DFT results

| compound | space group | system | measured | theory | remark | highest-frequency Γ mode without LO–TO splitting [cm⁻¹] |
|---|---|---|---|---|---|---|
| ZnAl2GeN4 | Pm | - | - | HSE06 hybrid DFT | without LO-TO splitting | 840 |
| trigonal CdHgMg4S6 | P3m1 | - | - | DFT (PBEsol) | without LO-TO splitting | 389 |
| trigonal S3Se3V2Zr | P3m1 | - | - | r2SCAN+D3(BJ) | without LO-TO splitting | 337 |
| tetragonal ordered KCaAs0.5P0.5 | P-4m2 | - | - | r2SCAN meta-GGA | without LO-TO splitting | 213 |
| tetragonal Ag2RhTi | I4/mmm | - | - | DFT (PBEsol) | without LO-TO splitting | 232 |
| rhombohedral Br6Ga2Pb | R3 | - | - | r2SCAN+D3(BJ) | without LO-TO splitting | 315 |
| monoclinic Mg2O7V2 | C2/m | -0.5% biaxial strain in the (100) plane | - | r2SCAN meta-GGA | without LO-TO splitting | 937 |
| monoclinic AgNSr6 | C2/m | - | - | PET-MAD-S 1.6 (machine-learned potential) | without LO-TO splitting | 276 |
| L10 AuCu | P4/mmm | +2% uniaxial strain along [100] | - | EAM (force field) | without LO-TO splitting | 213 |
| tetragonal CaNPZn | P4/nmm | - | - | MACE-MPA-0 (machine-learned potential) | without LO-TO splitting | 960 |
| Y2SSe2 | Immm | - | - | PET-OMAD-S (machine-learned potential) | without LO-TO splitting | 275 |
| In3Al4P7 | R3m | - | - | r2SCAN meta-GGA | without LO-TO splitting | 471 |
| hexagonal SeTi2 | P6_3/mmc | -2.4% biaxial strain in the (0001) plane | - | HSE06 hybrid DFT | without LO-TO splitting | 353 |
| stannite CdCu2GeSe4 | I-42m | -3.6% biaxial strain in the (001) plane | unstrained CdCu2GeSe4 (Pmn21): highest zone-centre phonon = 277 cm⁻¹ (powder, 295 K, micro-Raman) | GAM | without LO-TO splitting | 250 |
| trigonal AsCuSe | P-3m1 | - | - | DFT (PBEsol) | without LO-TO splitting | 262 |
| tetragonal BeLiO4V | I-4 | - | - | r2SCAN meta-GGA | without LO-TO splitting | 890 |
| monoclinic NbO6SnTa | Cm | -1% biaxial strain in the (001) plane | - | DFT (PBEsol) | without LO-TO splitting | 809 |
| trigonal AlBaGa2Zn2 | P-3m1 | - | - | DFT (PBEsol) | without LO-TO splitting | 191 |
| alpha-SrSiO3 | C2/c | +1.6% biaxial strain in the (100) plane | - | PET-OMAD-S (machine-learned potential) | without LO-TO splitting | 1096 |
| rhombohedral Al6InP7 | R3m | - | - | DFT (PBEsol) | without LO-TO splitting | 475 |
| rhombohedral BiCd2O6Y | R3 | - | - | DFT (PBEsol) | without LO-TO splitting | 616 |
| hexagonal Au5Sr | P6/mmm | - | - | HSE06 hybrid DFT | without LO-TO splitting | 170 |
| rhombohedral BiBrCaSr | R3m | - | - | r2SCAN meta-GGA | without LO-TO splitting | 172 |
| CdZnPb2Bi4 | I-4 | - | - | DFT-LDA | without LO-TO splitting | 169 |
| Nb3Ir | Pm-3n | +1% biaxial strain in the (001) plane | - | HSE06 hybrid DFT | without LO-TO splitting | 329 |
| trigonal MnTe4Ti | P-3m1 | +2.25% shear strain between [11-20] and [0001] | - | r2SCAN+rVV10 | without LO-TO splitting | 271 |
| tetragonal As4BeGe2Zn | I-4 | +2.25% shear strain between [100] and [001] | - | PET-MAD-S 1.6+D3(BJ) (machine-learned potential) | without LO-TO splitting | 523 |
| monoclinic GeI4Li2 | C2/m | - | - | DFT (PBEsol) | without LO-TO splitting | 271 |
| RuGa3 | P42/mnm | - | - | DFT (PBEsol) | without LO-TO splitting | 316 |
| orthorhombic MgRh2Y2 | Immm | at 3 GPa | - | DFT (PBEsol) | without LO-TO splitting | 339 |
| hexagonal LaPdSi | P-6m2 | +1.2% uniaxial strain along [1-100] | - | DFT (PBEsol) | without LO-TO splitting | 304 |
| Cd2Hg2ZnSe5 | Cm | - | - | Stillinger-Weber (force field) | without LO-TO splitting | 303 |